Calculations on a 2D form of TiS2 (titanium disulfide) with PW91 yield a density of states within about 0.4 eV of the Fermi energy of 0.167 states/eV per atom.

With SCAN, we obtain for the Sb_{V} defect in VNb2CN2 (P-6m2) (1/4 substitution) a density of states within about 0.4 eV of the Fermi energy of 0.424 states/eV per atom.

Calculations on a neutral Ti-on-Hf antisite in Hf3TiN4 (Pm-3m) (32-atom cell) with r2SCAN meta-GGA yield a density of states within about 0.4 eV of the Fermi energy of 0.355 states/eV per atom.

With DFT-LDA, we obtain for LiCdPtSn (F-43m) a density of states within about 0.4 eV of the Fermi energy of 0.254 states/eV per atom.

With rSCAN, we obtain for Hg substituting for Au in Mg3Au (P63/mmc) (1 in 8) a density of states within about 0.4 eV of the Fermi energy of 0.279 states/eV per atom.

Calculations on Ir3Al4 (C2/m) with r2SCAN meta-GGA yield a density of states within about 0.4 eV of the Fermi energy of 0.440 states/eV per atom.

Calculations on HfZr2CN2 (P3m1) with DFT (PBE) yield a density of states within about 0.4 eV of the Fermi energy of 0.297 states/eV per atom.

Experimentally, Co (P63/mmc) has an ordered moment of 1.71 μB (powder, for Co) and a plasma energy of 3.97 eV (Drude fit by eye to infrared optical constants). With DFT (PBE), we obtain for hcp cobalt a density of states within about 0.4 eV of the Fermi energy of 0.982 states/eV per atom, a spin polarisation near the Fermi level of -59.73 %, a largest single-site spin moment (m_max) of 1.619 μ_B, a direction-averaged Drude plasma frequency of 6.283 eV, an unscreened plasma energy in the basal plane of 6.083 eV and a bare c-axis plasma frequency ωp,c of 6.664 eV.

Calculations on Sc3BTl (Pm-3m) with r2SCAN meta-GGA (remark: doubtful) yield a density of states within about 0.4 eV of the Fermi energy of 0.676 states/eV per atom.

With DFT-LDA, we obtain for SrNbO3 (P4/mbm) a density of states within about 0.4 eV of the Fermi energy of 0.239 states/eV per atom.

Calculations on the S_{C} defect in tetragonal lanthanum dicarbide (I4/mmm) (1/16 substitution) with rVV10 yield a density of states within about 0.4 eV of the Fermi energy of 0.337 states/eV per atom.

Calculations on the neutral Ni_{Co} defect (site 2 of 2) in Co3NiSi8 (Cmmm) (supercell of 24 atoms) with DFT (PBEsol) yield a density of states within about 0.4 eV of the Fermi energy of 0.219 states/eV per atom.

With r2SCAN meta-GGA, we obtain for the neutral N_{C} defect in Hf3CN2 (I4/mmm) (supercell of 30 atoms) a density of states within about 0.4 eV of the Fermi energy of 0.229 states/eV per atom.

Calculations on Sb substituting for As (next to 2 Hf and 4 Mo) in HfMoAs2 (Imm2) (1 in 18) with DFT (PBE) (remark: doubtful: the average over energy may be far from the value at the Fermi level itself, and can even change the other way) yield a density of states within about 0.4 eV of the Fermi energy of 0.276 states/eV per atom.

Calculations on Heusler VCo2Sn with DFT (PBEsol) yield a density of states within about 0.4 eV of the Fermi energy of 1.076 states/eV per atom, a spin polarisation near the Fermi level of 26.58 % and a largest single-site spin moment (m_max) of 1.041 μ_B.

With DFT (PBE), we obtain for La2NiZnSb4 (P-4m2) a density of states within about 0.4 eV of the Fermi energy of 0.393 states/eV per atom.

Calculations on ZrZnP (P31m) with DFT-LDA yield a density of states within about 0.4 eV of the Fermi energy of 0.534 states/eV per atom.

Calculations on NbSiC2 (Cm) (at a (11-20) biaxial strain of +1.2%, indices referred to the ordered structure's axes) with DFT (PBE) yield a density of states within about 0.4 eV of the Fermi energy of 0.306 states/eV per atom.

With DFT-LDA, we obtain for the Zn_{Li} defect in LiZrSiP (P4/nmm) (1/8 substitution) a density of states within about 0.4 eV of the Fermi energy of 0.215 states/eV per atom.

Calculations on a 2D form of ordered WTe0.75S1.25 with DFT (PBEsol) yield a density of states within about 0.4 eV of the Fermi energy of 0.236 states/eV per atom and a mixing enthalpy ΔH_mix with respect to WTe2 and WS2 in the same 2D structure of -47.39 meV atom⁻¹.

With r2SCAN+D3(BJ), we obtain for VMo3Te5S3 (Pm) a density of states within about 0.4 eV of the Fermi energy of 0.399 states/eV per atom and a ΔE_mix vs. Pm VMo3Te8 and Pm VMo3S8 of 11.19 meV atom⁻¹.

Calculations on the S_{P} defect in MoP (molybdenum phosphide) (P6_3/mmc) (25% S substitution) with DFT (PBEsol) yield a density of states within about 0.4 eV of the Fermi energy of 0.437 states/eV per atom.

With DFT-LDA, we obtain for W2NbS4Se2 (Cm) a density of states within about 0.4 eV of the Fermi energy of 0.310 states/eV per atom.

Experiment gives MnCo2Si (Fm-3m) an ordered moment of 3.57 μB (Heusler, for Mn). Calculations on Heusler MnCo2Si (Fm-3m) with RPBE yield a density of states within about 0.4 eV of the Fermi energy of 0.346 states/eV per atom, a spin polarisation near the Fermi level of 68.98 % and a largest single-site spin moment (m_max) of 2.882 μ_B.